Simulation summary

Q: What does r2SCAN meta-GGA give for CaNi4B4 in P42/n?
A: The volume is 10 Å³/atom.

Task: estimate the r2SCAN meta-GGA result for CdAsP in I212121.
Answer: volume 24 Å³/atom

Q: What does HSE06 hybrid DFT give for HfSbTe in C2/m?
A: The volume is 25 Å³/atom.

Task: estimate the r2SCAN meta-GGA result for Li2Nd3In4 in Amm2.
Answer: volume 26 Å³/atom

Q: What does r2SCAN meta-GGA give for Zr3N in P6322?
A: The volume is 18 Å³/atom.

Task: estimate the r2SCAN meta-GGA result for NdSmMn4Ge4 in P4/mmm.
Answer: volume 19 Å³/atom

Q: What does r2SCAN meta-GGA give for copper (NSP calculation)?
A: The volume is 11 Å³/atom.
In experiments on Cu (Fm-3m), the volume is 11.81 Å³/atom (diffraction).

Task: estimate the r2SCAN meta-GGA result for LiAlSe2 in Pna21.
Answer: volume 23 Å³/atom

Task: estimate the r2SCAN meta-GGA result for CaBe2N2 in I4/mcm.
Answer: volume 10 Å³/atom
Experiment gives it a volume of 10.64 Å³/atom (diffraction).

Task: estimate the r2SCAN+rVV10 result for Ba2SnS4 in P21/c.
Answer: volume 29 Å³/atom
In experiments on Ba2SnS4 (Pna21), the volume is 29.54 Å³/atom (diffraction).

Q: What does r2SCAN meta-GGA give for hcp Fe in P63/mmc?
A: The volume is 12 Å³/atom.
Measurements on Fe (Im-3m) find a volume of 11.78 Å³/atom (diffraction).

Q: What does r2SCAN+U give for NbVO4 in P21/c?
A: The volume is 11 Å³/atom.

Task: estimate the r2SCAN meta-GGA result for Ba4Ta2O9 in P63/m.
Answer: volume 18 Å³/atom
In the lab, it shows a volume of 17.83 Å³/atom (diffraction).

Task: estimate the r2SCAN meta-GGA result for Sm2WN4 in Fddd.
Answer: volume 16 Å³/atom

Q: What does r2SCAN meta-GGA give for Nb5Pd4P4 in I4/m?
A: The volume is 15 Å³/atom.
Experiment gives Nb5Pd4P4 (I4/m) a volume of 14.86 Å³/atom (295 K, diffraction).

Task: estimate the r2SCAN meta-GGA result for perovskite thulium nickelate in Pnma.
Answer: volume 10 Å³/atom
Experiment gives TmNiO3 (P21/c) a volume of 10.44 Å³/atom (diffraction).

Task: estimate the HSEsol result for Sr2OTe in P4/nmm.
Answer: volume 26 Å³/atom

Task: estimate the r2SCAN meta-GGA result for YBO3 in R-3c.
Answer: volume 12 Å³/atom
In experiments on YBO3 (Cmcm), the volume is 10.89 Å³/atom (diffraction).

Task: estimate the HSE06 hybrid DFT result for Cu2Al6O5(BO3)4 in Cm.
Answer: volume 11 Å³/atom

Q: What does r2SCAN meta-GGA give for SrMg2Sb2 in P-3m1?
A: The volume is 30 Å³/atom.
Experimentally, it has a volume of 29.96 Å³/atom (diffraction).

Task: estimate the r2SCAN meta-GGA result for Sr2BeN2 in C2/m.
Answer: volume 17 Å³/atom

Task: estimate the r2SCAN meta-GGA result for BaPt2As2 in P-1 (NSP calculation).
Answer: volume 22 Å³/atom

Task: estimate the r2SCAN meta-GGA result for Ca3Mn3N5 in P-1.
Answer: volume 13 Å³/atom

Task: estimate the r2SCAN+rVV10 result for bismuth chloride in R3m.
Answer: volume 28 Å³/atom
As measured, BiCl3 (Pna21) has a volume of 27.58 Å³/atom (diffraction).